Computed values

When CdSnO3 (Pnma) is measured, the band gap is 3.0 eV (powder). When CdSnO3 (P21/m) is calculated with HSEsol, the calculated smallest direct gap is 2.405 eV.